{"formula": "pyrite-type RhTe₂(2 1 0) surface", "xc": "r²SCAN", "specific surface energy [J m-2]": 0.55}
{"formula": "Lu₂Ge₂O₇", "sg": "C2/m, monoclinic", "xc": "r²SCAN", "mass density [g/cm³]": 6.76, "energy above the lowest-energy combination of other phases [meV/atom]": 28, "atomization energy per atom [eV/atom]": 6.11}
{"formula": "TaNb2Au", "sg": "Cmmm", "case": "reaction: uptake_O2", "xc": "the RPA on a reaction (on r2SCAN's orbitals, with some energies from r2SCAN)", "remark": "from its rivals", "RPA energy released on O₂ uptake [eV per molecule]": 8.45}
{"formula": "CaYSi₂", "sg": "Pmma, orthorhombic", "xc": "r²SCAN", "computed energy gap [eV]": 0.00}
{"formula": "LuAg16B15Se32", "sg": "I-4", "case": "(110) surface", "xc": "r²SCAN", "specific surface energy [J m-2]": 0.16}
{"formula": "K₂MoO₄", "sg": "C2/m, monoclinic", "measured": "volume = 18.21 Å³/atom (diffraction)", "xc": "HSE", "volume per atom [Å^3/atom]": 18.6}
{"formula": "LaZrTa₃O₁₁", "sg": "C2, monoclinic", "xc": "G0W0 with spin-orbit coupling", "computed energy gap [eV]": 5.28}
{"formula": "HfTa₂Te₆", "sg": "C2/m, monoclinic", "xc": "rev-vdW-DF2", "volume per atom [Å^3/atom]": 27.6}
{"formula": "Ba₂Si₃O₈", "sg": "P2₁, monoclinic", "case": "neutral V_Si", "xc": "r²SCAN", "M_tot(with vacancy) − M_tot(pristine) [μB]": 0.00}
{"formula": "wolframite-type NaScW₂O₈", "case": "without spin polarization", "xc": "r²SCAN", "volume per atom [Å^3/atom]": 11.8}
{"formula": "SrCo₂Al₉(10-10) surface", "sg": "P6/mmm, hexagonal", "case": "without spin polarization", "xc": "r²SCAN", "work function φ [eV]": 3.58}
{"formula": "LaCoN3", "sg": "C2/m", "xc": "HSE", "computed direct band gap [eV]": 1.80}